Within r2SCAN+rVV10, a sheet of CdI2-type hafnium diselenide (4 layers) is found to have a VBM depth below vacuum of 5.88 eV. The (110) surface of rock-salt PbTe (Fm-3m) (9.1 Å film) was studied in DFT (PBEsol), where its conduction band minimum below the vacuum level equals 3.94 eV. When PbTe (Fm-3m) is measured, the electron affinity is 4.6 eV (photoemission). Within r2SCAN meta-GGA, the (100) surface of HfTiN (No. 65) (10.4 Å film) is found to have a D(E) averaged from about 0.2 eV below to about 0.2 eV above EF of 0.544 states/eV per atom. Va_{O}^× in chromium(III) oxychloride (No. 59) (24-atom cell, from the pure elements) was studied in r2SCAN meta-GGA (remark: doubtful: it includes the strain energy of another functional's geometry), where its E_f equals 5.27 eV. Within DFT-LDA, a sheet of WMoS3Se (No. 8) (1 layer) (remark: doubtful) is found to have a VBM depth below vacuum of 6.12 eV. The (010) surface of PtPd2Ni3Si3 (No. 38) (5.3 Å film) was studied in r2SCAN meta-GGA (remark: doubtful: it includes the strain energy of another functional's geometry), where its E_surf equals 1.81 J/m2. A sheet of In2TeSe (P3m1) (2 layers) was studied in r2SCAN+D3(BJ), where its calculated minimum direct energy gap equals 1.217 eV. The (100) surface of monoclinic tungsten diphosphide (3.7 Å film) was studied in DFT (PBE), where its D(E) averaged from about 0.2 eV below to about 0.2 eV above EF equals 0.582 states/eV per atom.